Computed values

Task: estimate the HSE result for ScAlO3 perovskite (Pnma).
Answer: E_f -3.42 eV atom⁻¹

Measurements on LaTe (Fm-3m) find a = 6.41 Å (rock-salt).
Task: estimate the AM05 result for B1 LaTe.
Answer: length of lattice vector a 6.397 Å

In the lab, BN (hexagonal (layered), P63/mmc) shows a smallest direct gap of 6.42 eV (film, 300 K, photocurrent excitation spectroscopy).
Task: estimate the DFT-LDA result for c-BN.
Answer: theoretical smallest direct band-gap energy E_g,dir 8.83 eV

Q: What does HSE06+D3 give for Eu2ZnGe2OS6 (P-421m, no. 113)?
A: The local spin moment on Eu is 6.86 μB.

When TiBr4 (Pa-3) is measured, a = 11.3 Å (cubic, X-ray diffraction).
Task: estimate the revPBE result for cubic TiBr4 (remark: it relaxed far from the starting structure).
Answer: length of lattice vector a 14.591 Å

Experimentally, CaZn2P2 (P-3m1) has a = 4.038, c = 6.836 Å (trigonal P-3m1 Zintl phase, powder X-ray diffraction refinement).
Q: What does GGA-PBEsol give for CaZn2P2 (P-3m1, no. 164)?
A: The length of lattice vector a is 3.984 Å and the c lattice constant is 6.719 Å.

In experiments on Li (Im-3m), a = 3.509 Å (bcc, 293 K).
Task: estimate the revPBE+D3 result for bcc Li.
Answer: length of lattice vector a 3.263 Å

Experiment gives InCl3 (C2/m) a formation enthalpy of -128.4 kcal/mol (298 K).
Task: estimate the GGA-PBE result for InCl3 (C2/m, no. 12).
Answer: E_f -1.15 eV atom⁻¹

Measurements on CuB2O4 (I-42d) find a band gap of 4.0 eV (tetragonal, single crystal, optical absorption).
Q: What does PBE+D3 give for copper metaborate CuB2O4?
A: The theoretical smallest direct band-gap energy E_g,dir is 0.79 eV.

Experimentally, ZnCr2S4 (Fd-3m) has a = 9.94 Å (H1_1 (spinel type), diffraction).
Q: What does HSE06+D3 give for spinel ZnCr2S4 (remark: D3 may have made this false)?
A: The length of lattice vector a is 9.965 Å.

In experiments on ZnSb (Pbca), the bulk modulus is 54.75 GPa (single crystal, 300 K, Hill average of ultrasonic elastic constants).
Q: What does PBE0 give for orthorhombic ZnSb?
A: The bulk modulus is 55 GPa.

Measurements on LuRh2 (Fd-3m) find a volume of 16.58 Å³/atom (diffraction).
Task: estimate the revPBE result for C15 LuRh2.
Answer: cell volume per atom 17.7 Å^3/atom

Task: estimate the BEEF-vdW result for BaV2O6·H2O (P212121, no. 19).
Answer: length of lattice vector a 7.500 Å, lattice constant b 9.136 Å and c lattice constant 10.323 Å

Task: estimate the r²SCAN result for Sc2Co (I4/mcm).
Answer: cohesive energy 4.39 eV atom⁻¹

Q: What does HSE06+D3 give for NbS2Cl2 (C2/m, no. 12)?
A: The E_f is -1.20 eV atom⁻¹.

Experimentally, BaAg2SnS4 (I222) has a band gap of 1.88 eV (orthorhombic, single crystal).
Q: What does HSE give for BaAg2SnS4 (I222, no. 23) (using the r²SCAN-relaxed structure)?
A: The theoretical band-gap energy is 1.39 eV.